Computed values

[r²SCAN] TaCo₄Ga₃ [R-3m]: calculated bandgap energy = 0.00 eV
[r²SCAN+rVV10] KNbSe₂ [P6₃/mmc]: calculated bandgap energy = 0.88 eV
[HSE] Li6C3Br2 [I4/mmm]: calculated bandgap energy = 2.38 eV
[HSE] AgGaTeS [I2₁2₁2₁]: calculated bandgap energy = 1.57 eV
[HSE] gallium orthovanadate (GaVO₄) [P2/c]: calculated bandgap energy = 5.02 eV
[r²SCAN] half-Heusler titanium cobalt antimonide: calculated bandgap energy = 1.20 eV
[r²SCAN] BaRe₄Si₄ [I4/m]: calculated bandgap energy = 0.00 eV
[r²SCAN] rock salt burnt lime: calculated bandgap energy = 4.20 eV [lab value: band gap 7.0 eV]